Ba₂Ga₂O₅ in C2/m | AM05 | computed smallest valence-to-conduction band gap at the same k-point 2.917 eV
CaMoAsO₆ in P312 | PBEsol+U | computed band-gap energy 0.92 eV
HgSnSe in Cmme | DFT (PBEsol) | density of states within about 0.2 eV of the Fermi energy 0.134 states/eV per atom
PbGeSi₆ in Amm2 | GFN1-xTB (tight binding) | atomic volume 24.5 A^3/atom
Cd₂Si₂P₃As in C2 | hybrid DFT (HSE06) | ΔE_f -0.26 eV/atom
Cs₂Cd₂SnTe₄ in C2/m | DFT (r2SCAN) | atomic volume 38.9 A^3/atom
BaMg₂O₃ in P3̄m1 | DFT (PBEsol) | computed smallest valence-to-conduction band gap at the same k-point 1.743 eV
palladium monogermanide in P2₁3 | SevenNet-0 (machine-learned potential) | lowest zone-center optical phonon frequency (negative if imaginary) 42.07 cm⁻¹
In₃P₂As in Imm2 | DFT (r2SCAN) | computed band-gap energy 0.68 eV
NbNi in P2₁/m, in the MoNi lattice | DFT (PBEsol) | λ_ep 0.660 | electron MFP at 300 K 3.542 nm
gamma-caesium lead iodide, (001) biaxial strain, ε = -0.5% | DFT (PBEsol) | atomic volume 43.5 A^3/atom; vs measured: unstrained CsPbI3 (Pnma): volume = 44.51 Å³/atom (295 K, diffraction)
Ga7P5As2 in R3m | SCAN+rVV10 (remark: doubtful: it includes the strain energy of another functional's geometry) | ΔE_f -0.42 eV/atom